Simulation summary

CoSn2 (I4/mcm) was studied in HSE06, where its V/N equals 17.7 Å^3/atom. Measurements on it find a volume of 18.42 Å³/atom (diffraction).
Within OFR2, Ga1 In1 Zr2 (Cmmm) is found to have a V/N of 19.9 Å^3/atom.
Within PBEsol, SrCaAu2Bi2 (P3m1) (1 + 1 superlattice) is found to have a V/N of 26.8 Å^3/atom.
Within PBEsol, B1 Mn1 (I4₁/amd) is found to have a V/N of 8.0 Å^3/atom. Experiment gives B1 Mn1 (Pnma) a volume of 8.59 Å³/atom (300 K, diffraction).
Ni1 Rh4 (I4/mmm) was studied in r2SCAN, where its V/N equals 13.2 Å^3/atom.
Within PBEsol, Ce1 O4 Sn1 (R3̄m) (periodic 2/2 multilayer) is found to have a V/N of 12.1 Å^3/atom.
Ni4 Sc1 Zn1 (F4̄3m) was studied in r2SCAN, where its V/N equals 12.5 Å^3/atom.
Within HISS, V4MoWMnFe (Pmm2) (1 + 1 superlattice) is found to have a V/N of 12.8 Å^3/atom.
Within HSE12+SOC, Ag1 Hf4 Hg1 N2 (P6̄m2) (periodic 1/1 multilayer) is found to have a V/N of 16.3 Å^3/atom.
Within MACE-MPA-0 (machine-learned potential), Pt1 Sn1 Zr2 (Amm2) (periodic 1/1 multilayer) is found to have a V/N of 21.4 Å^3/atom.
SrCu3Si (P4/nmm) was studied in r2SCAN, where its V/N equals 17.5 Å^3/atom.
Within LDA, cubic perovskite YAlO3 (Pm-3m) is found to have a V/N of 9.7 Å^3/atom. When YAlO3 (P63/mmc) is measured, the volume is 12.34 Å³/atom (diffraction).